SrIn2P2 [P63/mmc] | DFT (PBE) | a-axis lattice constant 4.154 Å | length of lattice vector c 18.04 Å | density 4.672 g/cm3 | mean NN distance 2.745 Å | shortest interatomic distance d_min 2.658 Å; vs experimental value: a = 4.095, c = 17.812 Å (90 K, diffraction)
In2SbBi [P4mm, #99] | PBE+D3(BJ) | a-axis lattice constant 4.866 Å | length of lattice vector c 4.812 Å
HfZr2TiO8 [Cmmm] | DFT (PBEsol) | a-axis lattice constant 6.748 Å | lattice parameter b 6.771 Å | length of lattice vector c 6.326 Å
ZrTi3O8 [Cmmm, #65] | DFT-LDA | a-axis lattice constant 6.494 Å | lattice parameter b 6.549 Å | length of lattice vector c 6.003 Å
GaAlP2 [Pmn2_1, #31], Cd_Ga defect, 12.5% Cd doping, +1.5% biaxial strain in the (001) plane | DFT (PBEsol) | a-axis lattice constant 3.916 Å | lattice parameter b 7.831 Å | length of lattice vector c 5.410 Å | mean dopant–neighbour distance over the 4 closest atoms 2.506 Å | relative change in volume per atom 0.712 %
Hf2TiC2O [I4/mmm, #139] | DFT (PBEsol) | a-axis lattice constant 3.202 Å | length of lattice vector c 13.30 Å | density 10.83 g/cm3 | mean NN distance 2.169 Å | shortest interatomic distance d_min 2.131 Å
1T-SnS2 | PBE+D3(BJ) | a-axis lattice constant 3.673 Å | length of lattice vector c 5.793 Å | density 4.485 g/cm3 | mean NN distance 2.586 Å | average spacing between adjacent layers 5.793 Å; vs experimental value: a = 3.638 Å (2H), density = 4.5 g/cm³ (288 to 298 K)
InAlO3 [R3m], N substituting for O (site 1 of 3), 8.33% N | PBE+D3(BJ) | a-axis lattice constant 3.262 Å | length of lattice vector c 18.13 Å | mean nearest-neighbor distance dNN of the dopant site 1.912 Å | relative change in volume per atom 0.818 %
SiSn [Ama2, #40] | DFT (PBEsol) | a-axis lattice constant 5.244 Å | lattice parameter b 6.315 Å | length of lattice vector c 10.26 Å
MnNiZn2 [P4/mmm, #123] | DFT-LDA | a-axis lattice constant 2.636 Å | length of lattice vector c 6.671 Å | density 8.752 g/cm3 | mean NN distance 2.477 Å | shortest interatomic distance d_min 2.452 Å
In2GaAlO6 [P-6m2, #187], Cd_In defect, on 1 of 6 sublattice sites | DFT (PBEsol) | a-axis lattice constant 3.301 Å | length of lattice vector c 12.00 Å | mean dopant–neighbour distance over the 6 closest atoms 2.265 Å | relative change in volume per atom 0.621 %
SnGe4 [Imm2, #44], As_Ge defect (site 5 of 5), 6.25% As doping | DFT (PBEsol) | a-axis lattice constant 4.190 Å | lattice parameter b 20.67 Å | length of lattice vector c 5.869 Å | mean dopant–neighbour distance over the 4 closest atoms 2.523 Å | relative change in volume per atom 1.248 %